HSE06 gives cubic UO₂ (structure optimized with r2SCAN+U) a calculated band gap of 2.47 eV. In experiments on it, the band gap is 2.1 eV.

CAM-B3LYP predicts that Hg₃Cs₂S₄ in Ibam, no. 72 (geometry: r2SCAN-rVV10) has a calculated band gap of 5.64 eV. In the lab, it shows an optical gap of 2.8 eV (roughly, at an unstated temperature).

HLE17 gives RhLaO₃ in Pnma, no. 62 (r2SCAN-optimized structure) a calculated band gap of 0.87 eV. Measurements on it find a band gap of 1.35 eV.

LC-ωPBE predicts that gamma-PbCsI₃ in Pnma, no. 62 (geometry: r2SCAN-rVV10) has a calculated band gap of 6.35 eV.

r2SCANh gives brucite (MgO₂H₂) a calculated band gap of 6.16 eV.

G0W0 from r2SCAN gives La2ZrS5 in Pnma (on the r2SCAN structure) a calculated band gap of 2.26 eV.

HSE06+D3 gives BeTe in F-43m a calculated band gap of 2.53 eV. In the lab, it shows a band gap of 2.8 eV.

r²SCAN predicts that In₂BaO₄ in P2₁/c, no. 14 has a calculated band gap of 1.76 eV. In the lab, In2BaO4 (P21/c) shows a band gap of 2.8 eV (monoclinic, powder, diffuse reflectance).